Simulation summary

Ge5Pb3C6 (Cm, #8) by HSE → E_form 0.76 eV/atom
GeSiC (Imm2, #44) by rMS-RPBEl → E_form 0.41 eV/atom
TiRh (Cmmm, #65) by r²SCAN → E_form -0.82 eV/atom; vs observed: TiRh (phase not stated): formation enthalpy -143 kJ/mol (calorimetry at 1400 K, high-temperature mixing calorimetry)
Pb4SSe2Te (Cmmm, #65) by HSE → E_form -0.55 eV/atom
Ag3TaS3Se (R3m, #160) by HSE → E_form -0.59 eV/atom
Ca2La4Mn2ON (I4/mmm, #139) by HSE → E_form -0.81 eV/atom
W2TaMo3 (P2/m) by r²SCAN → E_form -0.07 eV/atom
CoMn (Pm-3m) by LAK (remark: doubtful) → E_form -0.08 eV/atom
TiGeSi (C2/m, #12) by DFT-LDA (remark: doubtful: it includes the strain energy of another functional's geometry) → E_form -0.40 eV/atom
Zr2HfN (P6_3/mmc, #194) by MS-PBEl → E_form -0.85 eV/atom
SiGe2P4 (Fd-3m) by WC → E_form 0.20 eV/atom
L12 TaIr3 (Pm-3m, #221) by PET-OMat-S (machine-learned potential) → E_form -0.69 eV/atom
RbPtO6Cl (P312) by GGA-PBEsol → E_form -0.33 eV/atom
FeAlGa (Fdd2, #43) by SOGGA → E_form -0.31 eV/atom
Ca6GeO8 (Fm-3m, #225) by r²SCAN → E_form -2.98 eV/atom
InAlSb2 (Pmmn, #59) by BEEF-vdW → E_form 0.07 eV/atom
BaSrAu4 (P6/mmm, #191) by PET-OMat-S (machine-learned potential) → E_form -0.76 eV/atom
In4AlN5 (Imm2, #44) by HSE (remark: doubtful: it includes the strain energy of another functional's geometry) → E_form -0.19 eV/atom
CsSnTe2S (P1, #1) by r²SCAN → E_form -0.68 eV/atom
L10 FePt (P4/mmm) by RPA@PBEsol (remark: doubtful: it includes the strain energy of another functional's geometry) → E_form -0.33 eV/atom; vs observed: formation enthalpy -45.9 kJ/mol (give or take 0.02)
Ga4InN5 (Immm) by HSE → E_form 0.04 eV/atom
MgNbRuIr (F-43m, #216) by TPSS → E_form -0.41 eV/atom
AgCa2GaTe4 (I-42m, #121) by GGA-PBEsol → E_form -0.73 eV/atom
Hf2ZrSnSe2S6 (Cm, #8) by HSE (remark: doubtful: it includes the strain energy of another functional's geometry) → E_form -1.33 eV/atom